Crystal & Space group & System & Theory & Volume [Å3/atom] & lab value \\
\hline
PtAgCuIn & Pmmm & - & PET-OMat-S (machine-learned potential) & 16.5 & - \\
AuAgMg$_{2}$ & Fm-3m & - & PBEsol & 17.4 & - \\
NaCuZnO$_{2}$ & I4mm & P = 7.5 GPa & SevenNet-l3i5 (machine-learned potential) & 11.7 & - \\
ordered Hg$_{0.5}$Mg$_{0.5}$Se & P6$_{3}$mc & - & SevenNet-l3i5 (machine-learned potential) & 29.1 & - \\
InHgS & P4/mmm & - & PET-MAD-S 1.6 (machine-learned potential) & 27.7 & - \\
ordered Ta$_{0.5}$Nb$_{0.5}$P & P3m1 & - & PET-MAD-S 1.6 (machine-learned potential) & 19.4 & - \\
GaAlCO & P3m1 & +1.2% strain applied along the [0001] axis & PBEsol & 11.8 & - \\
Y$_{2}$GeSiO$_{7}$ & Cm & -0.75% strain applied along the [001] axis & PBE & 13.9 & - \\
Sr$_{2}$TiSnO$_{6}$ & Pmm2 & - & MACE-MPA-0 (machine-learned potential) & 13.1 & - \\
Hf2TiVN4 & P2/m & -2.4% biaxial strain in the (001) plane & MACE-MPA-0 (machine-learned potential) & 10.2 & - \\
NaSn2As2 & R-3m & - & PBEsol & 25.5 & volume = 25.55 Å³/atom (diffraction) \\
hcp copper & - & +2% strain applied along the [11-20] axis & PBE & 12.1 & unstrained Cu (Fm-3m): volume = 11.81 Å³/atom (diffraction) \\